Simulation summary

MgTaVO₆ (#8) by RPA@r2SCAN -> formation energy -2.75 eV per atom
Na2SnMoN4 (I-4) by GGA-PBEsol -> formation energy -0.26 eV per atom
PdGeS (#29), +1.5% (010) biaxial strain by r²SCAN -> volume 17.6 Å³ per atom
SrTa₄O₁₁ (#182), under an applied pressure of 12 GPa by PET-OMat-S (machine-learned potential) -> volume 12.6 Å³ per atom; vs experiment: SrTa4O11 (P6322) at ambient pressure: volume = 13.05 Å³/atom (295 K, diffraction)
Hf₃VNi₄ (#123) by MACE-MPA-0 (machine-learned potential) -> elastic constant C44 47.75 GPa, Poisson's ratio (Hill average) 0.377, longitudinal speed of sound in a polycrystal 4.135 km/s, transverse speed of sound in a polycrystal 1.838 km/s, elastic Debye temperature 249.6 K
Gd₃In₅O₁₂ (#230) by r²SCAN (remark: without LO-TO splitting) -> highest zone-center phonon 678 cm⁻¹
K₂CuC₂O₆ (#43) by r²SCAN -> largest spin moment on one atom 0.668 μB
Mg₂Pb₅S₅Se₂ (#8) by HSE06 -> computed band gap 1.09 eV
Pd₃GeSe₅ (#146) by SevenNet-0 (machine-learned potential) -> formation energy -0.30 eV per atom
Pb₂Cd₂SnS₅ (#107), +1% (110) biaxial strain by HSE06 -> computed smallest direct gap 1.081 eV, energy relative to the unstrained cell 1.074 meV/atom, mean in-plane stress, positive in tension 0.852 GPa
CsNa₂NbO₄ (#121) by optB88-vdW -> computed smallest direct gap 3.946 eV
Ti2Ni3Si4 (P-3m1) by OFR2 -> formation energy -0.41 eV per atom